Computed values

Crystal & Space group & System & Theory & Remark & Result & measured \\
\hline
hexagonal HfSiC$_2$ & P6$_3$mc & - & DFT-LDA & - & computed smallest direct gap 1.105 eV & - \\
tetragonal Cr$_2$Tl & I4/mmm & - & optB86b-vdW & - & density of states within about 0.2 eV of the Fermi level 0.935 states/eV per atom; mean Fermi velocity 2.973 10⁵ m/s & - \\
trigonal TaNi$_2$P$_2$ & P-3m1 & - & DFT (PBEsol) & - & energy of formation -0.71 eV per atom & - \\
Ta3TiW2C3 & P3m1 & - & PET-OMat-S (machine-learned potential) & - & volume 13.4 Å³ per atom & - \\
monoclinic Rb$_2$LaYO$_4$ & P2/m & - & SevenNet-0 (machine-learned potential) & - & elastic Debye temperature 323.8 K & - \\
rhombohedral KLi$_2$P & R-3m & - & QSGW & - & computed band gap 2.19 eV & - \\
Ta2MnFeRu4 & I4/mmm & - & DFT (PBEsol) & - & density of states within about 0.2 eV of the Fermi level 0.879 states/eV per atom; spin polarisation near the Fermi level -6.61 %; largest spin moment on one atom 3.265 μB & - \\
cubic BaZn$_4$La & F-43m & - & PET-OMat-S (machine-learned potential) & - & longitudinal speed of sound in a polycrystal 3.050 km/s; transverse speed of sound in a polycrystal 1.570 km/s; elastic Debye temperature 183.7 K & - \\
orthorhombic Ca$_2$SiGeO$_6$ & Pmc2$_1$ & - & DFT (r2SCAN) & - & energy of formation -2.81 eV per atom & - \\
monoclinic Ge$_4$S$_2$SeTe & Cm & P = 1 GPa & DFT (PBEsol) & - & longest distance from S to its first shell of neighbours 2.568 Å; change in volume -2.061 % & - \\
Zn2AlIn3O8 & R-3m & - & DD-r2SCANH & - & computed band gap 4.46 eV & - \\
tetragonal AgCuZnSiTe$_4$ & I-4 & - & hybrid DFT (HSE06) & - & mean electron mass 0.11 electron masses & - \\
hexagonal Ni$_3$In$_2$Bi & P-6m2 & - & hybrid DFT (HSE06) & - & bulk modulus 110 GPa & - \\
rhombohedral CaB$_2$HfO$_6$ & R-3c & (0001) in-plane biaxial strain of -2.4% & DFT (r2SCAN) & - & static permittivity 10.3 & - \\
orthorhombic CN$_6$O & Pnma & P = 2 GPa & r2SCAN+D3(BJ) & - & lowest optical phonon at the zone centre (negative if imaginary) 36.59 cm⁻¹ & - \\
monoclinic MgCd$_2$HgS$_4$ & Pm & - & DFT (PBEsol) & - & hole mass (harmonic mean over directions) 0.355 m_e; shear modulus (Hill average) 16.86 GPa; Young's modulus (Hill average) 46.22 GPa; Poisson's ratio (Hill average) 0.371; longitudinal speed of sound in a polycrystal 4.080 km/s & - \\
monoclinic BF$_2$ & P2$_1$/c & - & rVV10 & doubtful: two programs disagree under rVV10 & volume 13.0 Å³ per atom & volume 14.07 Å³/atom (diffraction) \\
trigonal Ga$_5$AlSb$_6$ & P31m & - & PET-OMat-S+D3(BJ) (machine-learned potential) & - & lowest optical phonon at the zone centre (negative if imaginary) 37.27 cm⁻¹; mean lattice thermal conductivity at 300 K 18.24 W/(m K); lattice thermal conductivity across the c axis at 300 K 17.31 W/(m K); lattice thermal conductivity along the c axis at 300 K 20.10 W/(m K); mean lattice thermal conductivity at 300 K with a single isotope of each element 18.54 W/(m K) & - \\
trigonal Pb$_3$Zn$_3$Se$_5$Te & P3m1 & - & hybrid DFT (HSE06) & - & computed band gap 1.19 eV & - \\
trigonal CaPbSO$_6$ & P312 & - & DFT (r2SCAN) & - & static permittivity 15.1 & - \\
orthorhombic MnFeInGa & Pmmm & (010) in-plane biaxial strain of -1% & hybrid DFT (HSE06) & - & volume 16.5 Å³ per atom & - \\
orthorhombic Al$_4$GaN$_5$ & Immm & (001) in-plane biaxial strain of -2.4% & DFT (PBEsol) & - & static permittivity 19.6 & - \\
LaZrC & Pmmn & - & optB88-vdW & - & volume 22.0 Å³ per atom & - \\
CaSiTeO6 & P-6c2 & +4.5% uniaxial strain along [0001] & r2SCAN+D3(BJ)-ATM & - & lowest optical phonon at the zone centre (negative if imaginary) 56.77 cm⁻¹; mean electronic relative permittivity 3.148; long-wavelength refractive index (mean over directions) 1.774; birefringence (extraordinary less ordinary index) -0.136 & - \\